With DFT (PBE), we obtain for PtNiGeSi (P21/m, #11) a density of states within about 0.2 eV of the Fermi level of 0.371 states/eV per atom.
With DFT (PBEsol), we obtain for the O_i[0] defect in Sc2In2GaN5 (R3m, #160) (30 atoms per supercell, pure elements as reference) (remark: doubtful: it includes the strain energy of another functional's geometry) a formation energy of 0.7 eV.
Calculations on the Nb_Re defect in ReO3 (P6322, #182) (doped with 8.33% niobium and biaxially strained by +1.5% in the (0001) plane) with DFT (PBEsol) yield a lattice constant a of 4.920 Å, a lattice constant c of 4.427 Å, a mean distance from the doped site to its 6 nearest neighbours of 1.970 Å and a change in volume per atom of 0.671 %.
Calculations on a two-dimensional crystal of beta-InSe (thickness of 2 layers) with r²SCAN+D3(BJ)-ATM yield an electron effective mass of 0.17 m_e.
With DFT (PBEsol), we obtain for a CoNiCu(010) slab (Imm2, #44) (t_film = 8.8 Å) a density of states within about 0.2 eV of the Fermi level of 1.220 states/eV per atom, a spin polarisation near the Fermi level of -75.18 % and a largest spin moment on one atom of 1.836 μB.
Calculations on the (110) surface of ZrSi2 (Cmcm) (10.7 Å film) with DFT (PBE) yield a density of states within about 0.2 eV of the Fermi level of 0.356 states/eV per atom.
With revPBE, we obtain for a Ga2Al3P4As(010) slab (Cm, #8) (t_film = 7.8 Å) an ionization potential of 5.4 eV.
Calculations on a 4H-C(0001) slab (H-terminated 4.1 Å slab) with r2SCAN meta-GGA yield a surface energy relative to the bulk and H2 molecules of -1.001 J/m².
With DFT (PBEsol), we obtain for the C_i[0] defect in hcp Ru (36 atoms per supercell, pure elements as reference) (remark: doubtful) a formation energy of 1.8 eV.
Calculations on the (111) surface of antifluorite Mg2Sn (Fm-3m) (3.9 Å film) with SevenNet-0 (machine-learned potential) yield a surface energy of 0.6 J/m2.
With r2SCAN meta-GGA, we obtain for a pyrite-type CoTe2(110) slab (t_film = 4.4 Å) a density of states within about 0.2 eV of the Fermi level of 0.723 states/eV per atom.
With DFT-LDA, we obtain for a ThCr2Si2-type LaPd2As2(100) slab (t_film = 8.5 Å) a surface energy of 1.3 J/m2.
With DFT (PBEsol), we obtain for In substituting for Mg in rutile MgF2 (P42/mnm) (1 in 8) a lattice constant a of 4.719 Å, a lattice constant c of 3.135 Å, a mean distance from the doped site to its 6 nearest neighbours of 2.238 Å and a change in volume per atom of 6.770 %.
With MS2, we obtain for the Sc_Hf defect (site 3 of 3) in Hf5Co4Ni (P4/mmm, #123) (10% Sc-doped) (remark: doubtful) a net spin moment of the cell of 8.956 μB and a largest spin moment on one atom of 1.372 μB.
When ZnSe (cubic, F-43m) is measured, the electron affinity is 4.09 eV. With HSE06@PBE, we obtain for a 2H-ZnSe(10-10) slab (t_film = 7.0 Å) an electron affinity of 3.5 eV.
With DFT (PBEsol), we obtain for the (10-10) surface of AlCu (R-3m) (5.6 Å film) a work function of 4.4 eV.
Calculations on Hf5Zr2N7 (R-3m, #166) with r2SCAN meta-GGA yield a density of states within about 0.4 eV of the Fermi level of 0.302 states/eV per atom.
Calculations on a HfCd(110) slab (P4/nmm, #129) (t_film = 4.3 Å) with DFT (PBEsol) yield a mean distance to the nearest neighbour of 2.964 Å, a distance between the film's outermost nuclei of 2.155 Å and a shortest distance between two atoms of 2.892 Å.
With SevenNet-l3i5 (machine-learned potential), we obtain for MgZnTe2 (P-4m2) a volume of 32 Å³/atom.
Calculations on a TiPdSi2(100) slab (Pmn21, #31) (t_film = 5.9 Å) with WC (remark: doubtful: it includes the strain energy of another functional's geometry) yield a surface energy of 1.4 J/m2.
Calculations on a Pb4S2SeTe(100) slab (C2/m, #12) (t_film = 7.0 Å) with r2SCAN meta-GGA yield an electron affinity of 4.7 eV.
Calculations on Sn4S5Te2Se (Pm, #6) with PET-OMAD-S (machine-learned potential) (remark: doubtful: it includes the strain energy of another functional's geometry) yield a formation energy of -0.3 eV/atom.
Measurements on Cd0.5Zn0.5S0.5Se0.5 (wurtzite, P63mc) find a band gap of 2.45 eV (film, 300 K, optical transmission). Calculations on Ga substituting for Zn (next to 4 S) in CdZnSSe (R3m) (1 in 8) with DFT (PBEsol) yield a theoretical widest gap near the Fermi level of 0.228 eV and a theoretical gap between filled and empty levels of 0.000 eV.
With WC, we obtain for CoCu (P-6m2, #187) a theoretical band gap of 0.0 eV.